Computed values

PBE+D3(BJ) predicts that AgCuAs₂Te₂ (No. 31) (remark: doubtful: it includes the strain energy of another functional's geometry) has a formation enthalpy of 0.09 eV atom⁻¹.

GGA-PBE predicts that Mg₂PBr (No. 160) has an electron band mass of 0.19 m_0.

PW91 gives Sn₂Pb₅Si (tin lead silicide) (No. 160) an average volume per atom of 39.4 Å³ per atom.

GGA-PBE gives V₃GeTe₅Se (No. 42) (sheared by +4.5% between the [010] and [001] axes) a computed direct band gap of 0.433 eV.

PBE+D3(BJ) predicts that Mo2PSe2 (R-3m) (on the lattice of Mo2PTe2) has a net magnetization of 0.11 μ_B/atom.

PET-OMat-S (machine-learned potential) gives rock-salt BaSe a polycrystalline longitudinal elastic wave velocity v_l of 3.619 km/s, a v_t (polycrystal) of 2.076 km/s and a Debye temperature (elastic) of 205.3 K.

MS2 predicts that SnPb₂Si₃Ge₆ (No. 157) (biaxially strained by -2.4% in the (0001) plane, cell otherwise fixed) has a ΔE vs. the undeformed cell of 14.94 meV per atom and a mean in-plane stress σ_∥ (positive = tensile) of -3.973 GPa.

GGA-PBE gives GeC (P-6m2) an average volume per atom of 11.4 Å³ per atom.

GGA-PBEsol predicts that Zn₂AsI (No. 187) (at 1 GPa) has an a-axis lattice constant of 3.859 Å, a c-axis lattice parameter of 6.620 Å, a mass density of 6.467 g/cm3, a mean NN distance of 2.681 Å, a smallest first-neighbour distance of iodine of 3.011 Å and a distance from iodine to the furthest atom in its first coordination sphere of 3.011 Å.

GGA-PBE gives BaRuO₂S (No. 123) an average volume per atom of 16.4 Å³ per atom.

PET-OMat-S (machine-learned potential) predicts that TiTaNbC₃ (titanium tantalum niobium carbide) (No. 164) (P3̄m1 configuration, 33% heteroatomic pairs) has a B_0 of 279 GPa.

GFN1-xTB (tight binding) gives Si (No. 12) (-0.8% biaxial strain parallel to (001)) (remark: without LO-TO splitting) a highest phonon wavenumber at q = 0 (without LO–TO splitting) of 468 cm^-1. When unstrained Si (Fd-3m) is measured, the highest zone-centre phonon is 520.9 cm⁻¹ (Raman).

PET-OMat-S (machine-learned potential) predicts that Ge₂Si (No. 156) has an average volume per atom of 22.6 Å³ per atom.

GGA-PBE predicts that Sc₂InGa₂N₅ (scandium indium gallium nitride) (No. 166) (+1.5% biaxial strain parallel to (0001)) has an average volume per atom of 11.3 Å³ per atom.

GGA-PBEsol predicts that the Fe-Ni-Bi compound FeNiBi₂ (No. 65) (under uniaxial strain of -1.2% in the [100] direction) has a mean density of states in a window of roughly ±0.4 eV centred on E_F of 0.821 states/eV per atom, a DOS spin polarization near E_F of -29.38 %, a largest local magnetic moment (spin contribution) of 2.395 Bohr magnetons, a ΔE vs. the undeformed cell of 0.912 meV per atom and a σ_uniaxial (tensile > 0) of -1.182 GPa.

SevenNet-0 (machine-learned potential) predicts that Ag5NiSn2 (Pm) (-0.5% biaxial strain in the (100) plane) has a ΔE vs. the undeformed cell of 0.139 meV per atom and a mean in-plane stress σ_∥ (positive = tensile) of -0.261 GPa.

LDA (VWN) predicts that Ti5Nb (Pmmm) (+2.4% biaxial strain in the (010) plane) has a mean density of states in a window of roughly ±0.2 eV centred on E_F of 1.943 states/eV per atom.

PET-OMat-S+D3(BJ) (machine-learned potential) gives Zr₃GeO₈ (No. 121) (+0.8% biaxial strain parallel to (001)) a ΔE vs. the undeformed cell of 2.042 meV per atom and a mean in-plane stress σ_∥ (positive = tensile) of 3.665 GPa.

GGA-PBEsol gives Al₃PAs₂ (No. 119) a m_h* (harmonic average over directions) of 0.268 m_0, an arithmetic mean of the Voigt and Reuss shear moduli of 41.45 GPa, a Young's modulus E in the Hill approximation of 105.4 GPa, a C11 of 140.9 GPa and a C12 of 32.34 GPa.

DFT-LDA predicts that wurtzite GaSb (P63mc) has a B_0 of 56 GPa. In experiments on GaSb (F-43m), the bulk modulus is 56.4 GPa (single crystal, 298 K, from single-crystal elastic constants).

GGA-PBEsol gives 2H-SiC (wurtzite input cell) (remark: doubtful: it includes the strain energy of another functional's geometry) a formation enthalpy of -0.27 eV atom⁻¹. As measured, SiC (3C, F-43m) has a formation enthalpy of -62.7 kJ/mol (298 K).

GGA-PBEsol predicts that WN (tungsten nitride) (No. 186) has a mass density of 14.23 g/cm3, a mean NN distance of 1.987 Å, an a-axis lattice constant of 2.886 Å, a c-axis lattice parameter of 6.403 Å and an average of the 4 shortest interatomic distances from the W site of 2.043 Å. In experiments on WN (hexagonal, P-6m2), the density is 15940 kg/m³.

HSE06@PBE predicts that AgO₄I (No. 121) (+0.8% biaxial strain parallel to (001)) has a computed direct band gap of 2.451 eV.

HSE gives gahnite (ZnAl₂O₄) a computed E_g of 5.68 eV.